Calculated properties

Compound & Space group & Theory & Remark & Result & lab value \\
\hline
CsYZnTe₃ & Cmcm & r2SCAN+rVV10 & - & cell volume per atom 35.6 Å³/atom & volume 35.46 Å³/atom (153 K, diffraction) \\
Li₄Si₇O₁₆ & Fmm2 & r2SCAN+rVV10 & - & total magnetic moment per atom 0.00 μB/atom & - \\
Bi₂TeS₂ & R3m & r²SCAN & without LO-TO splitting & maximum zone-center phonon frequency (no LO-TO splitting) 240 cm⁻¹ & - \\
ThW₂SiC & Cmcm & r²SCAN & - & total magnetic moment per atom 0.00 μB/atom & - \\
GaSnO(BO3) & Pnma & the Bethe-Salpeter equation (on r2SCAN's bands) & - & lowest singlet exciton binding energy from the Bethe–Salpeter equation 0.586 eV; splitting between the lowest singlet and the lowest bright exciton 197 meV; energy of the first non-dark singlet exciton relative to the lowest singlet 197 meV; total oscillator strength of the lowest bright exciton 5.10 per nm³; f_osc (first bright exciton, optimal polarization) 15.3 per nm³; E(S1) − E(T1) 543.7 meV & - \\
CsGeIBr₂ & Amm2 & r2SCAN+rVV10 & - & crystal density 4.38 g/cm³; ΔE vs. competing phases 5 meV atom⁻¹; cohesive energy per atom 2.98 eV atom⁻¹ & - \\
K₄BeP₂ & R-3m & r2SCAN+rVV10 with independent particles and r2SCAN+rVV10's gap & - & ε∞ (IPA) 4.76; polarization-dependent absorption edge shift 0.10 eV & - \\
NbSiS₄ & C2/m & r²SCAN & - & total solar absorptance of a smooth, flat surface 69 %; visible light transmittance of a film 200 nm thick 6 %; ratio of the second-largest to the largest principal plasma energy 0.63; 555 nm reflectivity 16 %; plasmonic quality factor −ε1/ε2 at 555 nm 0.00; reflectance difference between polarizations at 555 nm 9 points & - \\
Cs2MnSnCl6 & P4/mbm & r2SCAN+rVV10 & - & site magnetic moment (max.) 4.39 μB; magnetization 0.00 T; energy of the lowest non-ferromagnetic order relative to the ferromagnetic state -34 meV per magnetic atom & - \\
LiRhSe2 & P-3m1 & r²SCAN & without LO-TO splitting & maximum zone-center phonon frequency (no LO-TO splitting) 274 cm⁻¹ & - \\
Hg₃GaOF₇ & P3m1 & G0W0 from r2SCAN & - & min. Eg^dir (G0W0, r2SCAN start) 3.87 eV; energy difference between the lowest direct and fundamental quasiparticle gaps (G₀W₀, r²SCAN starting point) 0.22 eV & - \\
PbIBr & R-3m & r2SCAN+rVV10 & - & crystal density 5.92 g/cm³; cohesive energy per atom 2.89 eV atom⁻¹ & - \\